{"compound": "CdRhIrTi", "space_group": "No. 216", "method": "DFT (PBEsol)", "volume [Å³ per atom]": 15.1}
{"compound": "ZnIrBa₂N", "space_group": "No. 123", "method": "AM05", "volume [Å³ per atom]": 24.6}
{"compound": "ScAlTa2O8", "space_group": "P2/m", "method": "DFT (PBEsol)", "volume [Å³ per atom]": 11.1}
{"compound": "AlCu₂Mg₂", "space_group": "No. 71", "method": "DFT (PBEsol)", "volume [Å³ per atom]": 16.1}
{"compound": "MgCa₅", "space_group": "No. 187", "method": "hybrid DFT (HSE06)", "volume [Å³ per atom]": 41.0}
{"compound": "SrCaF4", "space_group": "I41/amd", "method": "DFT (r2SCAN)", "volume [Å³ per atom]": 14.8}
{"compound": "TlAgSe", "space_group": "No. 62", "lab value": "volume 25.11 Å³/atom (diffraction)", "method": "DFT (PBEsol)", "volume [Å³ per atom]": 23.4}
{"compound": "GaIrHfMg", "space_group": "No. 216", "method": "SCAN", "volume [Å³ per atom]": 16.2}
{"compound": "Ta2TiMoP4", "space_group": "P3m1", "method": "r2SCAN+SOC", "volume [Å³ per atom]": 15.3}
{"compound": "AlNiHf₂", "space_group": "No. 25", "method": "HISS", "volume [Å³ per atom]": 17.5}
{"compound": "Cd₄Sn₂SeTe₅", "space_group": "No. 156", "method": "DFT (r2SCAN)", "volume [Å³ per atom]": 28.5}
{"compound": "ZrTiV2Si2", "space_group": "P4mm", "method": "DFT (r2SCAN)", "volume [Å³ per atom]": 15.4}
{"compound": "Li₂TeBr₆", "space_group": "No. 148", "method": "optB88-vdW", "volume [Å³ per atom]": 27.7}
{"compound": "IrGeTe₄", "space_group": "No. 2", "method": "DFT-LDA", "volume [Å³ per atom]": 25.0}
{"compound": "NaAuTe", "space_group": "P63mc", "lab value": "NaAuTe (P63/mmc): volume 25.54 Å³/atom (diffraction)", "method": "PET-MAD-S 1.6 (machine-learned potential)", "remark": "doubtful", "volume [Å³ per atom]": 26.8}
{"compound": "BeNaAgSiSe4", "space_group": "I-4", "system": "-1.6% uniaxial strain along [110]", "method": "DFT (PBEsol)", "volume [Å³ per atom]": 22.4}
{"compound": "ordered GaP₀.₈As₀.₂", "space_group": "No. 160", "method": "hybrid DFT (HSE06)", "volume [Å³ per atom]": 20.9}
{"compound": "CuPt₂", "space_group": "No. 139", "method": "SCAN", "volume [Å³ per atom]": 13.7}
{"compound": "In3Al2N2P3", "space_group": "R3m", "system": "+1.2% uniaxial strain along [1-100]", "method": "DFT (r2SCAN)", "volume [Å³ per atom]": 19.4}
{"compound": "ZnAgAu₂", "space_group": "No. 123", "system": "external pressure of 8 GPa", "method": "WC", "volume [Å³ per atom]": 15.5}
{"compound": "ordered InAs₀.₈Sb₀.₂", "space_group": "No. 160", "method": "GAM", "volume [Å³ per atom]": 32.5}
{"compound": "NbPt5", "space_group": "P2/m", "method": "DFT (r2SCAN)", "volume [Å³ per atom]": 15.6}
{"compound": "Al₂Ga₂P₃N", "space_group": "No. 160", "method": "PET-OMat-S (machine-learned potential)", "volume [Å³ per atom]": 18.2}
{"compound": "Ca2CO4", "space_group": "Pnma", "method": "MACE-MPA-0+D3(BJ) (machine-learned potential)", "volume [Å³ per atom]": 12.3}